Calculated properties

NaLiCdO₂ (space group #12)
functional: HSE06
enthalpy of formation: -1.4 eV per atom

In3GaSe3S (space group R3m), +4.5% shear strain between [1-100] and [0001]
functional: r2SCAN+D3(BJ)
total energy per atom referenced to zero strain: 1.284 meV/atom
tangential stress: 0.292 GPa

CuRh₃Al₄ (space group #47)
functional: TPSS
density of states N(E) averaged over approximately E_F ± 0.2 eV: 0.390 states/eV per atom

ordered Ge₀.₁₂₅Si₀.₈₇₅ (space group #146)
functional: r2SCAN
density of states N(E) averaged over approximately E_F ± 0.2 eV: 0.055 states/eV per atom
polycrystalline shear modulus in the Voigt-Reuss-Hill approximation: 73.01 GPa
polycrystalline Young's modulus (Hill): 172.0 GPa
elastic stiffness constant C11: 185.9 GPa
elastic stiffness constant C12: 39.16 GPa
elastic stiffness constant C13: 41.43 GPa

Zn₂Hg₃STe₄ (space group #8)
functional: r2SCAN
ρ_calc: 6.942 g cm⁻³
mean nearest-neighbour distance: 2.604 angstrom
unit-cell parameter a: 22.98 angstrom
b-axis length: 4.426 angstrom
c-axis lattice parameter: 6.226 angstrom
cell angle beta (conventional cell): 105.6 degrees

tristrontium aluminate (space group #139)
functional: LAK
average electron effective mass: 0.64 m_0

lithium metagallate (space group #122)
functional: SevenNet-0 (machine-learned potential)
mean atomic volume: 11 Å³/atom
measured: LiGaO2 (Pna21): volume = 10.75 Å³/atom (diffraction)

Zr₂Se (space group #164), same cell size and shape as Zr₂S
functional: HSE12s
calculated VBM–CBM gap: 0.0 eV

RbNaZn₂P₂ (space group #164)
functional: TASK
average electron effective mass: 0.53 m_0

BaSr₃Pt₂I₂ (space group #6)
functional: r2SCAN
polycrystalline shear wave velocity: 1.495 km s⁻¹
Debye characteristic temperature from elastic data: 153.7 K

W5Al (space group Cmmm)
functional: LDA
density of states N(E) averaged over approximately E_F ± 0.2 eV: 0.815 states/eV per atom

BaInGa₃ (space group #119), under biaxial strain of +2% in the (001) plane
functional: PBEsol
lowest zone-centre optic mode frequency (negative when imaginary): 50.39 cm^-1

TiHfCu2Ge4 (space group P4mm)
functional: PET-OMat-S (machine-learned potential)
remark: without LO-TO splitting
maximum zone-center phonon frequency (no LO-TO splitting): 239 cm^-1

CaSc₃ (space group #187)
functional: r2SCAN
remark: doubtful
ρ_ph(300 K) in the ab plane: 86.09 μΩ-cm
phonon contribution to the c-axis resistivity at 300 K: 182.8 μΩ-cm
electron-phonon interaction constant lambda: 0.330
average distance an electron travels between collisions at 300 K: 2.675 nm

Al₆P₅As (space group #115), +0.8% uniaxial strain parallel to [001]
functional: r2SCAN
remark: without LO-TO splitting
maximum zone-center phonon frequency (no LO-TO splitting): 486 cm^-1

Ta₂NbRu (space group #225)
functional: rev-vdW-DF2
density of states N(E) averaged over approximately E_F ± 0.2 eV: 0.656 states/eV per atom
average band velocity magnitude at E_F: 4.874 10⁵ m/s